DFT results

formula	space group	system	experiment	functional	remark	result
hafnium vanadium phosphide HfV3P2	I4mm, no. 107	+0.75% biaxial strain in the (110) plane	-	HSE06	-	density of electronic states g(E) within roughly 0.2 eV on either side of the Fermi level 0.480 states/eV per atom; E_strained − E_unstrained 2.367 meV/atom; mean in-plane normal stress in the tension-positive convention 3.602 GPa
CdIn2GeO6	R-3	-	-	PBEsol	-	lowest zone-center optical phonon frequency (negative if imaginary) 90.22 1/cm
Heusler ScCo2Sn	-	-	-	HSE06	doubtful; without LO-TO splitting	highest Γ-point phonon frequency 259 1/cm
yttrium hafnium zirconium antimonide Y4HfZr3Sb4	C2/m, no. 12	-	-	SevenNet-0 (machine-learned potential)	-	B_0 82 GPa
ordered Si0.125Ge0.875	P-4m2, no. 115	-	-	HSE06	without LO-TO splitting	highest Γ-point phonon frequency 404 1/cm
InB3Sb2As2	Amm2	-1.5% biaxial strain in the (001) plane	-	TM	doubtful: it relaxed to a cell whose proportions differ from the given one's by over 8%	volume 18 A^3/atom
WZn2Ga	P4/mmm	-	-	r2SCAN	-	(ρλ)_ab 10.72 10⁻¹⁶ Ω m²; product of resistivity and electron mean free path along the c direction 16.16 10⁻¹⁶ Ω m²
Zn2SnSiAs3P	P1, no. 1	-	-	PBEsol	-	highest Γ-point phonon frequency of the simulation cell 430.6 1/cm; excess enthalpy over a mechanical mixture of I-4 Zn2SnSiAs4 and I-4 Zn2SnSiP4 2.581 meV/atom
LaLuCu2O2Se2	P4mm, no. 99	+2% biaxial strain in the (100) plane	-	r2SCAN+D4	-	lowest zone-center optical phonon frequency (negative if imaginary) 40.49 1/cm; mean high-frequency relative permittivity 7.304; long-wavelength index of refraction (isotropic average) 2.703
intermetallic TaCr2	Fd-3m, no. 227	+2.25% biaxial strain in the (111) plane	-	PET-OMat-S (machine-learned potential)	without LO-TO splitting	highest Γ-point phonon frequency 386 1/cm
intermetallic TiPd7	Fm-3m, no. 225	-	-	SevenNet-l3i5 (machine-learned potential)	-	B_0 191 GPa
Ta2MoCN2	Ama2	-	-	LDA	doubtful: it includes the strain energy of another functional's geometry	formation energy -1.1 eV/atom
intermetallic Ba2PdCu	R3m, no. 160	-	-	optPBE-vdW	-	volume 37 A^3/atom
strontium calcium antimonide SrCa2Sb2	P-3m1, no. 164	-	-	GLLB-SC	-	directionally averaged hole effective mass (harmonic mean) 0.497 m0
SiN2	Pa-3	-1.2% biaxial strain in the (001) plane	-	PBEsol	without LO-TO splitting	highest Γ-point phonon frequency 1047 1/cm
RbPbSbBr2Cl4	C2	-	-	revTPSS	-	conduction-band effective mass 0.81 m0
rhombohedral barium bismuthate	-	+2.25% biaxial strain in the (11-20) plane, other dimensions held	unstrained BaBiO3 (breathing-distorted perovskite, C2/m): highest zone-centre phonon = 565 cm⁻¹ (Raman scattering)	r2SCAN	doubtful: the cells may differ in a second way, such as a distortion that only some of them made, so their differences needn't come from the stated change; without LO-TO splitting	highest Γ-point phonon frequency 485 1/cm
ordered CdS0.8Te0.2	I-4m2, no. 119	-	-	HSE06	-	volume 27 A^3/atom
intermetallic BaPtZnIn	R3m, no. 160	-	-	r2SCAN+SOC	-	volume 27 A^3/atom
intermetallic WPtAg	P4/nmm, no. 129	-2.4% biaxial strain in the (001) plane	-	HSEsol	-	volume 15 A^3/atom
francium thallium indium bromide Fr2TlInBr6	Fm-3m, no. 225	-	-	HSE06	-	conduction-band effective mass 0.32 m0
fluorine	R-3m, no. 166	at 6 GPa	-	rVV10	-	lowest zone-center optical phonon frequency (negative if imaginary) 63.45 1/cm
CoNiGeSi	Pmc21	on the lattice of PdNiGeSi	-	PBEsol	-	density of electronic states g(E) within roughly 0.2 eV on either side of the Fermi level 0.413 states/eV per atom
Nb2GaC	R3m	-	-	WC	-	volume 14 A^3/atom